When M'-YTaO₄ (space group P2/c, monoclinic) (-1% uniaxial deformation along [001]) is calculated with DFT (PBEsol), the unit cell dimension a is 5.116 Å, the cell length b is 5.442 Å, the unit-cell edge length c is 5.234 Å, the calculated density is 7.658 g/cm3, the ⟨dNN⟩ is 1.975 Å and the shortest Y–X distance (X in the first shell) is 2.265 Å. Experimentally, YTaO4 (M' monoclinic, P2/c) has a = 5.295, b = 5.46, c = 5.108 Å (300 K, P2/a setting, powder XRD, on the paper's own axes) and a density of 7.55 g/cm³ (lightly doped phosphor).
When MnFeNi2 (space group I-4m2) is calculated with DFT (PBEsol) (remark: not the ground state), the unit cell dimension a is 3.493 Å, the unit-cell edge length c is 7.337 Å, the calculated density is 8.466 g/cm3, the ⟨dNN⟩ is 2.470 Å, the shortest Fe–X distance (X in the first shell) is 2.470 Å and the maximum distance from Fe to its first-shell neighbors is 2.533 Å.
We ran DFT (PBEsol) on orthorhombic Pt₇Si₄ (space group Imm2, orthorhombic) and found that its unit cell dimension a is 3.725 Å, its cell length b is 11.99 Å, its unit-cell edge length c is 7.125 Å, its calculated density is 15.42 g/cm3, its ⟨dNN⟩ is 2.420 Å and its shortest Pt–X distance (X in the first shell) is 2.353 Å.
We ran r2SCAN+D3(BJ) on trigonal HfTiS₄ (space group P3̄m1, trigonal) ((0001) plane strained biaxially by +2%) and found that its unit cell dimension a is 3.593 Å, its unit-cell edge length c is 11.43 Å, its calculated density is 4.607 g/cm3, its ⟨dNN⟩ is 2.495 Å, its shortest Hf–X distance (X in the first shell) is 2.528 Å and its maximum distance from Hf to its first-shell neighbors is 2.528 Å.
We ran PBE+D3(BJ) on rhombohedral GeSiC₂ (space group R3m, rhombohedral) and found that its unit cell dimension a is 3.173 Å, its calculated density is 3.445 g/cm3, its ⟨dNN⟩ is 1.835 Å, its shortest Ge–X distance (X in the first shell) is 1.837 Å and its maximum distance from Ge to its first-shell neighbors is 1.837 Å.
We ran DFT (PBEsol) on rhombohedral VGe₂Sb (space group R3m, rhombohedral) and found that its unit cell dimension a is 3.636 Å, its unit-cell edge length c is 20.08 Å, its calculated density is 6.889 g/cm3, its ⟨dNN⟩ is 2.574 Å, its shortest V–X distance (X in the first shell) is 2.521 Å and its maximum distance from V to its first-shell neighbors is 2.838 Å.
We ran DFT (PBEsol) on trigonal GeSi₂ (space group P3m1, trigonal) (-1% uniaxial deformation along [0001]) and found that its unit cell dimension a is 3.910 Å, its unit-cell edge length c is 9.453 Å, its calculated density is 3.418 g/cm3, its ⟨dNN⟩ is 2.371 Å, its shortest Ge–X distance (X in the first shell) is 2.389 Å and its maximum distance from Ge to its first-shell neighbors is 2.397 Å.
When orthorhombic ZnSiN₂ ((010) plane strained biaxially by +1.6%) is calculated with DFT (r2SCAN), the unit cell dimension a is 5.321 Å, the cell length b is 6.192 Å, the unit-cell edge length c is 5.106 Å, the calculated density is 4.797 g/cm3, the ⟨dNN⟩ is 1.820 Å and the shortest Si–X distance (X in the first shell) is 1.742 Å. In experiments on ZnSiN2 (Pna21), a = 5.246, b = 6.28, c = 5.022 Å (powder XRD, on the paper's own axes).